First-principles data

Task: estimate the SevenNet-l3i5 (machine-learned potential) result for Fe2As [P4/nmm].
Answer: atomic volume 13 Å^3/atom
Measurements on it find a volume of 13.10 Å³/atom (diffraction).